DFT results

DFT (LDA) predicts that a two-dimensional crystal of HfBiTe has a DOS near E_F (about ±0.2 eV) of 0.459 states/eV per atom.

Experiment gives MnCo2Ge (Fm-3m) a formation enthalpy of -126.4 kJ/mol, or -0.3275 eV/atom (powder, 298 K, high-temperature direct synthesis calorimetry). PET-OMat-S (machine-learned potential) predicts that Heusler MnCo₂Ge has an E_form of -0.3 eV per atom.

DFT-r2SCAN predicts that ordered Ba₀.₅Ca₀.₅Ag₂ in Pmma, orthorhombic (superlattice period 2 + 2) has an E_form of -0.2 eV per atom.

RPA@r²SCAN gives CrC in P6₃/mmc, hexagonal an E_form of 0.0 eV per atom.